DFT-HSE06 gives the indium tin fluoride In2SnF4 in I4/mmm (in the unit cell of In2PbF4) a theoretical Eg of 1.71 eV.
DFT-r2SCAN gives CdAl4SbAs3Se in Pm (+1.5% biaxial strain in the (100) plane) a theoretical Eg of 1.24 eV.
HISS predicts that PuIn3 intermetallic in P4/mmm (remark: not the ground state) has a theoretical Eg of 0.00 eV.
DFT-HSE06 gives LaPS in Pnma (uniaxial strain ∥ [100]: +1.5%) a theoretical Eg of 0.75 eV.
DFT-HSE06 predicts that Mo3Ru2Ni intermetallic in P-6m2 has a theoretical Eg of 0.00 eV.
DFT-PBEsol predicts that the iron aluminum germanide FeAlGe in P4/nmm has a theoretical Eg of 0.00 eV.
GLLB-SC predicts that the zinc vanadium oxide Zn3V2O8 in R-3m (-1% equibiaxial strain in (0001)) has a theoretical Eg of 4.46 eV. Experimentally, unstrained Zn3V2O8 (Cmce) has a band gap of 2.96 eV (powder, UV-vis absorption edge with integrating sphere).
HISS predicts that Y3CuSe6 in P-1 (+3% uniaxial strain along [001]) (remark: doubtful) has a theoretical Eg of 0.33 eV.
SOGGA gives Cu2CaGeSe4 in I-42m a theoretical Eg of 0.65 eV.
ωB97X gives the zinc tin selenide Zn2SnSe4 in I-42m a theoretical Eg of 6.28 eV.
DD-PBE0 predicts that LiH2OCl in Pmma has a theoretical Eg of 8.79 eV.
DFT-r2SCAN predicts that WMoIrRh intermetallic in Pmmm has a theoretical Eg of 0.00 eV.
DFT-HSE06 gives HfFeAl5 intermetallic in P4/mmm (under biaxial strain of -3.6% in the (110) plane, other dimensions fixed) a theoretical Eg of 0.00 eV.
r2SCAN+rVV10 gives CsAs4N3O6 in P6/mmm a theoretical Eg of 3.25 eV.
DD-r2SCANH predicts that Ag7Zr6F31 in R-3 (-0.5% uniaxial strain along [11-20]) has a theoretical Eg of 6.75 eV.
HSE12 predicts that full-Heusler MnCo2Al has a theoretical Eg of 0.00 eV.
DFT-HSE06 gives the gallium titanium tin nitride Ga3TiSn2N2 in P3m1 a theoretical Eg of 0.00 eV.
DFT-HSE06 gives CsCl-type NiMn (uniaxial strain ∥ [001]: -2%) a theoretical Eg of 0.00 eV. In the lab, unstrained NiMn (L1_0, P4/mmm) shows a band gap of 0 eV (a metal, no gap).
mBEEF gives cubic antiperovskite Ba3SnO (+1.2% equibiaxial strain in (110)) a theoretical Eg of 0.00 eV.
r2SCANh predicts that CaSbAsO6 in P-31m has a theoretical Eg of 4.43 eV.
M06-HF predicts that Mg2C in Fm-3m (+1% uniaxial strain along [111]) has a theoretical Eg of 5.26 eV.
v2-sregTM predicts that Ti5C2N3 in Immm has a theoretical Eg of 0.00 eV.
DFT (LDA) gives Pb4SnSTe4 in I4/mmm a theoretical Eg of 0.28 eV.
DFT-HSE06 predicts that Ni3Pt4Cu intermetallic in P4/mmm has a theoretical Eg of 0.00 eV.